Computed values

* Mn3Ga [P21/m, No. 11]: GGA-PBE (remark: doubtful: the run may have ended in a false, metastable or unconverged electronic or spin state) density of states within about 0.2 eV of the Fermi level 0.821 states/eV per atom, largest spin moment on one atom 2.661 μB; vs experiment: Mn3Ga (D0_22, I4/mmm): ordered moment = 3.29 μB (for Mn, 2b site, total magnitude, tilted 21 deg from c-axis, neutron diffraction)
* CeYLu2O6 [R32, No. 155]: GGA-PBEsol net moment 0.10 μB/atom
* Sn4PtS10 [P-3m1, No. 164]: rev-vdW-DF2 theoretical band gap 0.61 eV
* β-Si3N4 [P63/m], +1.5% uniaxial strain along [0001]: PET-OMAD-S+D3(BJ) (machine-learned potential) lowest optical phonon at the zone centre (negative if imaginary) 168.7 cm⁻¹
* Ba2BiTaO6 [C2/m, No. 12]: MACE-MPA-0 (machine-learned potential) shear modulus (Hill average) 40.35 GPa, Young's modulus (Hill average) 109.6 GPa, Poisson's ratio (Hill average) 0.359, longitudinal speed of sound in a polycrystal 4.863 km/s, transverse speed of sound in a polycrystal 2.283 km/s, elastic Debye temperature 301.7 K
* B1 lead telluride: GGA-PBE shear modulus (Hill average) 24.29 GPa, Young's modulus (Hill average) 60.03 GPa, elastic constant C11 104.3 GPa, elastic constant C12 4.68 GPa, elastic constant C44 14.34 GPa; vs experiment: shear modulus = 22.6 GPa, Young's modulus = 54.1 GPa (300 K, ultrasonic pulse-echo), C11 = 108 GPa (NaCl structure, single crystal, 298 K, ultrasonic), C12 = 7.7 GPa (300 K), C44 = 13 GPa (altaite, 298 K)
* LiNbSe3 [R-3c, No. 167], external pressure of 2 GPa: GGA-PBEsol volume 21.3 Å³/atom
* ScAl2GaO6 [R3, No. 146]: SCAN (remark: doubtful: it includes the strain energy of another functional's geometry) energy of formation -3.17 eV/atom
* M'-yttrium tantalate, (100) biaxial strain, ε = +3%: GGA-PBE hole mass (harmonic mean over directions) 2.094 m_e
* KRbAu2 [Fm-3m]: GGA-PBE (remark: doubtful: the gap is so narrow that the bands may be crossed or inverted) theoretical band gap 0.10 eV
* Sc4IrPtGa2 [R-3m, No. 166]: PET-OMat-S (machine-learned potential) elastic constant C44 33.82 GPa
* MgCd2ZnO4 [R3m]: CHGNet 0.3.0 (machine-learned potential) lowest optical phonon at the zone centre (negative if imaginary) 37.91 cm⁻¹
* zinc pyroarsenate [C2/m, No. 12], (100) biaxial strain, ε = +0.5%: PET-OMat-S+D3(BJ) (machine-learned potential) volume 12.2 Å³/atom; vs experiment: unstrained Zn2As2O7 (C2/c): volume = 12.13 Å³/atom (240 K, diffraction)
* barium aluminum tantalate [P4/mmm, No. 123]: revPBE (remark: doubtful: it includes the strain energy of another functional's geometry) energy of formation -2.88 eV/atom
* AgAlAs2P2 [C2, No. 5], external pressure of 0.5 GPa: GGA-PBEsol volume 20.2 Å³/atom
* CdSn2SSe2 [P3m1]: GGA-PBEsol energy of formation -0.45 eV/atom
* AgCuSn2 [Pmm2, No. 25], same cell size and shape as AgCuAl2: LAK density of states within about 0.2 eV of the Fermi level 0.311 states/eV per atom, mean Fermi velocity 10.95 10⁵ m/s
* Nb3MoS8 [Cm, No. 8]: GGA-PBE density of states within about 0.4 eV of the Fermi level 0.514 states/eV per atom
* Ag3Al [Fm-3m, No. 225]: MACE-MPA-0 (machine-learned potential) shear modulus (Hill average) 16.95 GPa, Young's modulus (Hill average) 48.07 GPa, elastic constant C11 100.5 GPa, elastic constant C12 96.54 GPa, elastic constant C44 47.47 GPa, Poisson's ratio (Hill average) 0.418
* zinc metasilicate [Imm2, No. 44], input structure: Imm2: rigid-ion Morse (force field) (remark: without LO-TO splitting) top optical phonon 972 cm-1
* rutile germanium dioxide, +2% (001) biaxial strain, out-of-plane dimension fixed: GGA-PBEsol mean in-plane stress, positive in tension 8.383 GPa
* zinc-blende GaSb [F-43m], -1.5% uniaxial strain along [110]: GGA-PBE theoretical band gap 0.00 eV; vs experiment: unstrained GaSb (F-43m): band gap = 0.67 eV (298 K)
* rutile nickel fluoride: CHGNet 0.3.0 (machine-learned potential) volume 11.5 Å³/atom; vs experiment: volume = 11.11 Å³/atom (diffraction)
* HfZrSe4 [P21/m, No. 11], uniaxial strain ∥ [100]: -1%: GLLB-SC (remark: doubtful) hole mass (harmonic mean over directions) 0.530 m_e